[r2SCAN] Sn2InAg3 [P6/mmm, #191]: elastic constant C33 = 85.17 GPa, elastic constant C44 = 9.73 GPa, Poisson's ratio (Hill average) = 0.388, longitudinal speed of sound in a polycrystal = 3.273 km/s, transverse speed of sound in a polycrystal = 1.401 km/s, elastic Debye temperature = 164.0 K
[AM05] In5Ag3 [Pmmm, #47]: energy of formation = 0.02 eV/atom
[HISS] Ti3SbO2 [P-3m1], at 6 GPa: computed band gap = 0.00 eV
[PET-OMat-S (machine-learned potential)] LaPtPdIn2 [P4/nmm] (remark: without LO-TO splitting): top optical phonon = 188 cm-1
[PBEsol+D3(BJ)] InRh2Pu2 [P4/mbm, #127]: net moment = 1.96 μB/atom
[PBEsol] NiSrO3 [P63mc, #186]: mean electron mass = 1.50 m_e
[r2SCAN+SOC] CrSi [Pm-3m, #221]: computed band gap = 0.00 eV; vs measured: CrSi (P213): band gap = 0 eV (metallic, no gap)
[PET-OMat-S (machine-learned potential)] ordered LaP0.5As0.5 [P4/mmm, #123]: energy relative to the R-3m order = 5.658 meV/atom
[PET-OMat-S (machine-learned potential)] AuSr2P [R3m, #160]: elastic constant C44 = 13.08 GPa, Poisson's ratio (Hill average) = 0.271, longitudinal speed of sound in a polycrystal = 3.003 km/s, transverse speed of sound in a polycrystal = 1.683 km/s, elastic Debye temperature = 175.0 K
[PBEsol] Hf2Zr2Al3 [P6/mmm], -1% biaxial strain in the (0001) plane: density of states within about 0.2 eV of the Fermi level = 0.543 states/eV per atom, energy relative to the unstrained cell = 3.062 meV/atom, mean in-plane stress, positive in tension = -2.525 GPa
[HSE06+D3] C2HgN2Se2 [P21/c, #14], -2% strain applied along the [010] axis: volume = 22.4 Å³/atom
[LDA] MnS2 [P-3m1]: orbital moment of the most magnetic element = 0.000 μB
[PET-OMat-S (machine-learned potential)] TaWNiAl [F-43m]: energy of formation = 0.00 eV/atom
[MACE-MPA-0 (machine-learned potential)] CrCuTe2 [Cm, #8] (remark: not the ground state): elastic Debye temperature = 221.6 K
[r2SCAN] Pt3Ti2 [Cmcm, #63]: density = 14.51 g/cm³, mean distance to the nearest neighbour = 2.638 Å, lattice constant a = 14.18 Å, lattice constant b = 4.751 Å, lattice constant c = 4.628 Å, mean distance from the Pt site to its 12 nearest neighbours = 2.815 Å
[PET-OMat-S (machine-learned potential)] AgDyLa2 [I4/mmm, #139]: shear modulus (Hill average) = 20.24 GPa, Young's modulus (Hill average) = 50.83 GPa, elastic constant C11 = 60.08 GPa, elastic constant C12 = 23.50 GPa, elastic constant C13 = 25.53 GPa, elastic constant C33 = 44.97 GPa
[B3PW91] HfSn4S4Se6 [P3m1, #156]: computed smallest direct gap = 2.249 eV
[LAK] ZnPtVLi [F-43m, #216]: volume = 13.7 Å³/atom
[PBEsol] Ca2Ir4ZnSi3 [P-4m2]: elastic constant C33 = 232.8 GPa, elastic constant C44 = 48.57 GPa, Poisson's ratio (Hill average) = 0.345, longitudinal speed of sound in a polycrystal = 4.887 km/s, transverse speed of sound in a polycrystal = 2.378 km/s, elastic Debye temperature = 311.4 K
[SevenNet-0 (machine-learned potential)] Fe2HfGe [Fm-3m, #225]: shear modulus (Hill average) = 26.46 GPa, Young's modulus (Hill average) = 75.68 GPa, elastic constant C11 = 193.9 GPa, elastic constant C12 = 173.0 GPa, elastic constant C44 = 48.33 GPa, Poisson's ratio (Hill average) = 0.430
[PET-OMAD-S (machine-learned potential)] Zn7Ta [Fm-3m, #225]: shear modulus (Hill average) = 40.00 GPa, Young's modulus (Hill average) = 107.1 GPa, elastic constant C11 = 141.0 GPa, elastic constant C12 = 95.55 GPa, elastic constant C44 = 58.36 GPa, Poisson's ratio (Hill average) = 0.339
[HSE06] langasite-type Fe3Sr3Si2SbO14, moments aligned in the same direction: net moment = 0.65 μB/atom
[PET-MAD-S 1.6+D3(BJ) (machine-learned potential)] C6H18SSi2 [C2/c], at 6 GPa: volume = 7.4 Å³/atom; vs measured: C6H18SSi2 (C2/c) at ambient pressure: volume = 10.43 Å³/atom (100 K, diffraction)
[MS0] Li2RaPbSe4 [I-42m]: hole mass (harmonic mean over directions) = 0.887 m_e